Al2PAs in P21/m, #11 / PBEsol / B0: 71 GPa
RuRhInSn in F-43m / LDA / D(E) averaged from about 0.2 eV below to about 0.2 eV above EF: 0.563 states/eV per atom / mean Fermi velocity ⟨vF⟩: 3.512 10⁵ m/s
MgSc2Ti in P4/mmm, #123 / MACE-MPA-0 (machine-learned potential) (remark: doubtful: it relaxed to a cell whose proportions differ from the given one's by over 8%) / B0: 57 GPa
ZnSnF6 in R-3, +1.5% biaxial strain in the (0001) plane / r²SCAN / calculated smallest valence-to-conduction band gap at the same k-point: 4.635 eV
Sn2Si2CGe3 in Amm2, #38 / HSE06 (remark: without LO-TO splitting) / highest phonon wavenumber at q = 0 (without LO–TO splitting): 543 cm⁻¹
Al4SiC4 in P63mc, #186, ε = +3% along [1-100], all other strain components zero / PBEsol (remark: without LO-TO splitting) / highest phonon wavenumber at q = 0 (without LO–TO splitting): 883 cm⁻¹
In2Al2GaN4As in Imm2, #44 / HSE06 / calculated VBM–CBM gap: 0.00 eV
La6LuScO2 in Fm-3m, #225, (001) biaxial strain, ε = -1% / MACE-MPA-0 (machine-learned potential) / lowest zone-center optical phonon frequency (negative if imaginary): -31.80 cm⁻¹
scheelite-type BaWO4 / PBEsol / average volume per atom: 16.4 Å³/atom
Ga2AlN3 in P3m1, #156 / GLLB-SC / calculated smallest valence-to-conduction band gap at the same k-point: 3.815 eV [measured: Ga2AlN3 (alloy, P63mc): band gap = 4.09 eV (film, photoluminescence peak)]
Ag2HgSnS4 in I-42m, #121 / r²SCAN / CBM effective mass: 0.07 m_e
Ag3Zn in I4/mmm, #139 / LDA / D(E) averaged from about 0.2 eV below to about 0.2 eV above EF: 0.278 states/eV per atom / mean Fermi velocity ⟨vF⟩: 13.16 10⁵ m/s
Hf2GaSb3 in P-4m2, #115, at p = 3 GPa / r²SCAN / average volume per atom: 21.5 Å³/atom
MgHg3S4 in P-4m2 / PBEsol / B0: 59 GPa
ScAg5 in P4/mmm / HSE06 / lowest zone-center optical phonon frequency (negative if imaginary): 76.91 cm⁻¹
Bi4TeSe5 in Cm, #8 / GFN1-xTB (tight binding) / B0: 48 GPa
Ta2VMo2 in R-3m, #166 / optB88-vdW / calculated VBM–CBM gap: 0.00 eV
In2BNP2 in Cm / LDA / average volume per atom: 16.6 Å³/atom
Ba3SrO4 in Pm-3m, #221 / HSE03 / average volume per atom: 20.3 Å³/atom
Tl3AsSe3 in R3m, #160 / PET-MAD-S 1.6 (machine-learned potential) / lowest zone-center optical phonon frequency (negative if imaginary): 25.06 cm⁻¹
RuCo4Al5 in P4/mmm, #123 / PBEsol / B0: 198 GPa
Ti2WAl3 in Cmmm, #65 / optB86b-vdW / average volume per atom: 15.6 Å³/atom
Sr2PtO4 in Cmmm, #65 / HSE06 / average volume per atom: 16.6 Å³/atom
Cu2InBSe4 in I-4, #82 / SG4 / B0: 79 GPa
LiBeP in P63/mmc / MACE-MPA-0 (machine-learned potential) / lowest zone-center optical phonon frequency (negative if imaginary): -218.8 cm⁻¹
Co2Ga2Ge in P-3m1, #164 / HSE06 / formation energy per atom: -0.03 eV/atom
β-SeO2 in Pmc21, #26, (001) biaxial strain, ε = -0.8% / r2SCAN+D3(BJ) / a: 5.048 Å / b-axis lattice constant: 4.464 Å / cell parameter along the c axis: 7.482 Å / crystallographic density Dx: 4.372 g/cm^3 / average nearest-neighbor distance ⟨dNN⟩: 1.684 Å / shortest O nearest-neighbour distance: 1.624 Å [measured: unstrained SeO2 (downeyite, P42/mbc): density = 4.15 g/cm³]
LuIn2GaO6 in P-6m2, #187 / r²SCAN / lowest zone-center optical phonon frequency (negative if imaginary): 59.86 cm⁻¹
ScTiNi4 in F-43m, #216 / RPA@PBEsol (remark: doubtful: it includes the strain energy of another functional's geometry) / formation energy per atom: -0.39 eV/atom
WNbC in P-3m1 / HSE06 / calculated VBM–CBM gap: 0.00 eV
NbNi4Al5 in P4/mmm / MACE-MPA-0 (machine-learned potential) / average volume per atom: 12.9 Å³/atom
RbScO2 in P63/mmc, at 4.5 GPa / PET-OMAD-S (machine-learned potential) / lowest zone-center optical phonon frequency (negative if imaginary): 75.02 cm⁻¹